Simulation summary

r2SCAN+D3(BJ) gives AlGaPbBr6 in R3 a single-crystal elastic constant C33 of 17.40 GPa, a single-crystal elastic constant C44 of 3.50 GPa, a mixing energy relative to Ga2PbBr6 and Al2PbBr6 in the R3 structure of -18.73 meV atom⁻¹ and a νH of 0.282. HSE06 predicts that a (001) thin film of NbGe (about 10 Å thick) has a calculated band-gap energy of 0.00 eV. HSE06 predicts that a neutral cobalt-on-hafnium antisite defect (6-fold site) in Hf3Co4Si4 in Immm (33-atom cell) has a density of states within about 0.4 eV of the Fermi energy of 0.268 states/eV per atom, a spin polarisation near the Fermi level of 4.39 %, a net spin magnetisation per cell of 13.11 Bohr magnetons and a maximum atom-resolved spin moment of 1.795 Bohr magnetons. LDA gives a neutral Mn-on-Mo antisite in TaNbMoMn in F-43m (32-atom cell) a density of states within about 0.4 eV of the Fermi energy of 0.690 states/eV per atom. r2SCAN predicts that neutral interstitial carbon in Zr4NbN5 in R-3m (30-atom cell, from the pure elements) has a formation enthalpy of 3.82 eV. r2SCAN gives antimony substituting for arsenic (site 2 of 3) in Sr2MnCu3As4 in P-4m2 (1 in 16) (remark: not the ground state) a ΔE_sub of 0.57 eV. HSE03 predicts that ordered Ga0.4Al0.6N in I4/mmm has a calculated minimum direct band gap of 4.106 eV. In the lab, Ga0.4Al0.6N (alloy, P63mc) shows a band gap of 5.0 eV (film, 10 K, band-edge photoluminescence peak). LAK gives ordered Rb2S0.5Se0.5 in R-3m (remark: doubtful: it includes the strain energy of another functional's geometry) an enthalpy of formation of -1.25 eV atom⁻¹. r2SCAN+D3(BJ)-ATM predicts that a neutral P vacancy (site 2 of 4) in CdAl4P4Se in R3m (40-atom cell) (remark: doubtful: the moment doesn't fit the electron count, so bands are partly filled on this k-mesh) has a net spin magnetisation per cell of 0.778 Bohr magnetons and a maximum atom-resolved spin moment of 0.077 Bohr magnetons. HSE03 predicts that the (110) surface plane of BaSrIn in F-43m (5.8 Å film) has a vacuum work function of 2.53 eV. MACE-MPA-0 (machine-learned potential) gives Fe3WB4 in Pc a GH of 125.1 GPa, an isotropic Young's modulus in the Voigt–Reuss–Hill (VRH) scheme of 316.6 GPa, a maximum zone-centre phonon frequency ω_max of the modelled cell of 725.2 cm-1, a mixing energy relative to WB and FeB in the I41/amd structure of 106.5 meV atom⁻¹, a νH of 0.265 and a polycrystalline P-wave velocity of 6.415 km/s. PBEsol predicts that a neutral Sn-on-Ge antisite (site 3 of 8) in SnGe4Si in P1 (24-atom cell) has a density of states within about 0.4 eV of the Fermi energy of 0.061 states/eV per atom.